MgCdZn₂Se₄ in I4̄2m, No. 121 by r²SCAN+rVV10 => ΔH_f -0.9 eV/atom
rhombohedral bismuth(III) telluride in R3̄m, No. 166 by r²SCAN+rVV10 => ΔH_f -0.3 eV/atom [observed: formation enthalpy -18.7 kcal/mol, or -0.162 eV/atom (rhombohedral, 298 K)]
CuNb13O33 in C2/m by r2SCAN => ΔH_f -2.8 eV/atom
alpha-tellurium(IV) oxide by r2SCAN => ΔH_f -1.1 eV/atom [observed: formation enthalpy -322.7 kJ/mol]
Sc0.875Y0.125AlO3 in Pnma, random alloy by r2SCAN => ΔH_f -3.6 eV/atom
CaNb₂O₆ (calcium metaniobate) in C2/m, No. 12 by r2SCAN => ΔH_f -3.1 eV/atom [observed: CaNb2O6 (Pbcn): formation enthalpy -2675.2 kJ/mol (298 K)]
Sn(SeO₃)₂ (stannic selenite) in P2₁/c, No. 14 by r2SCAN => ΔH_f -1.1 eV/atom
Mo₀.₅W₀.₅O₃ in P2₁/c, No. 14, random solid solution by r2SCAN => ΔH_f -2.2 eV/atom
IrAs₁.₅P₁.₅ in Im3̄, No. 204, random solid solution by r2SCAN => ΔH_f -0.6 eV/atom
tetragonal strontium hafnium oxide by r2SCAN => ΔH_f -3.6 eV/atom [observed: SrHfO3 (monoclinic): formation enthalpy -1783.6 kJ/mol (298 K)]
Nb₀.₇₂₂Ta₀.₂₇₈S₃ in P2₁/m, No. 11, random solid solution by r²SCAN+rVV10 => ΔH_f -1.0 eV/atom
Nb₁.₅V₀.₅CAs in P6₃/mmc, No. 194, random solid solution by r2SCAN => ΔH_f -0.7 eV/atom
Y0.5Gd0.5TiO3 in Pnma, random alloy by r²SCAN+U => ΔH_f -3.6 eV/atom
SnGeO₄ in Cmmm, No. 65 by r2SCAN => ΔH_f -1.8 eV/atom
HfOs in Pm3̄m, No. 221 by r2SCAN => ΔH_f -0.8 eV/atom [observed: formation enthalpy -93.4 kJ/mol]
Pb₀.₆₃₆Sn₀.₃₆₄S in Fm3̄m, No. 225, random solid solution by r²SCAN+rVV10 => ΔH_f -0.6 eV/atom